Simulation summary

We ran MACE-MPA-0 (machine-learned potential) on intermetallic La2PtGa10 [I4/mmm, No. 139] and found that its K_0 is 73 GPa. We ran DFT (PBEsol) on MgSn2P2 [R-3m] and found that its K_0 is 59 GPa. We ran PET-MAD-S 1.6 (machine-learned potential) on Ga2Al4Sb5As [Cm] and found that its K_0 is 53 GPa. We ran r2SCAN meta-GGA on intermetallic Pt5Li [P4/mmm, No. 123] and found that its K_0 is 137 GPa. When rock-salt ZrN [Fm-3m, No. 225] is calculated with DFT (PBEsol), the K_0 is 270 GPa. Experimentally, ZrN (Fm-3m) has a bulk modulus of 216 GPa (single crystal, from measured single-crystal elastic constants). When ordered Cd0.25Hg0.75S [R3m, No. 160] is calculated with DFT (PBEsol), the K_0 is 61 GPa. We ran MACE-MPA-0 (machine-learned potential) on intermetallic FeRh2Al3 [P4/mmm, No. 123] and found that its K_0 is 193 GPa. When GaAl3BP5 [R3m] is calculated with PET-MAD-S 1.6 (machine-learned potential), the K_0 is 89 GPa. When intermetallic RhAgIr6 [P4/mmm, No. 123] is calculated with HSE06 hybrid DFT, the K_0 is 327 GPa. We ran DFT (PBEsol) on SnTe2 (tin telluride) [Fd-3m, No. 227] and found that its K_0 is 26 GPa. When SrNiSb2O6 [R3] is calculated with PET-OMat-S (machine-learned potential), the K_0 is 61 GPa. When ordered Cd0.25Zn0.75Te [I-42m, No. 121] is calculated with PET-OMAD-S+D3(BJ) (machine-learned potential), the K_0 is 51 GPa. When MgTcF6 [R-3] is calculated with PET-MAD-S 1.6 (machine-learned potential), the K_0 is 22 GPa. When PbZn2O3 (lead zinc oxide) [Immm, No. 71] is calculated with SevenNet-l3i5 (machine-learned potential), the K_0 is 120 GPa. We ran EAM (force field) on intermetallic WPt7 [Fm-3m, No. 225] and found that its K_0 is 243 GPa. When intermetallic Sc3HfCd4 [P4/mmm, No. 123] (with the lattice vectors of Sc3HfZn4) is calculated with MACE-MPA-0 (machine-learned potential), the K_0 is 152 GPa.